Compound	Space group	System	Method	Result
cubic Ti3As	Pm-3n	-	r2SCAN meta-GGA	magnetic moment 0.59 μB/atom
tetragonal Ca3Sc4Al5	P4/mmm	-	GGA-PBEsol	formation energy -0.33 eV/atom
Bi3SI3	P21/m	-	r²SCAN+rVV10	density 6.38 g/cm³; energy above competing phases 35 meV/atom; cohesive energy 2.53 eV/atom
rhombohedral Li2Cu3Al	R-3m	-	r2SCAN meta-GGA	formation energy -0.14 eV/atom
Nb3ReOs2	P-3m1	no spin	r2SCAN meta-GGA	density 14.57 g/cm³; cohesive energy 7.43 eV/atom; states at Fermi level 0.776 per eV per atom
BaPb3S4	I4/mmm	-	a fit to the RPA's screening (on r²SCAN's bands)	inverse range of the screening 1.19 Å⁻¹
Ag4AlO2	R-3m	-	r2SCAN meta-GGA	formation energy -1.23 eV/atom
B2 LuPd	-	pH: 7	a Pourbaix diagram (r²SCAN, with tabulated energies of ions and oxides)	driving force to decompose in water at pH 7 and 0 V 2.07 eV per atom; share of its atoms other than O and H that dissolve or leave as gas at pH 7 and 0 V 50 %; volume of the solids with oxygen that it turns into at pH 7 and 0 V, over its own 0.0
β-CdC2O4	-	-	r2SCAN meta-GGA	theoretical least direct gap 3.89 eV
orthorhombic Ca2LaPd	Pnma	-	r2SCAN meta-GGA	density 4.19 g/cm³; energy above competing phases 37 meV/atom; cohesive energy 3.45 eV/atom; states at Fermi level 0.99 per eV per atom
NaGeBr3	R3c	-	GGA-PBEsol	largest longitudinal piezoelectric stress coefficient 1.67 C/m²; largest longitudinal piezoelectric strain coefficient 113.3 pC/N; largest longitudinal piezoelectric voltage coefficient 278.4 mV m/N; largest piezoelectric shear coefficient 112.0 pC/N; hydrostatic piezoelectric coefficient 166.9 pC/N; largest coupling of a longitudinal thickness vibration 54.8 %
orthorhombic RbKPtP2	Cmcm	element: Rb	r²SCAN+rVV10, harmonic	lowest optical phonon at Γ (negative if imaginary) by r2SCAN 41 cm⁻¹; highest phonon at Γ without the LO shift by r2SCAN 507 cm⁻¹; lowest phonon among the waves that double the cell (negative if imaginary) by r2SCAN 32 cm⁻¹; most imaginary phonon (negative, or 0 if there is none) by r2SCAN 0 cm⁻¹; top of the phonon spectrum by r2SCAN 508 cm⁻¹; mean phonon frequency by r2SCAN 157 cm⁻¹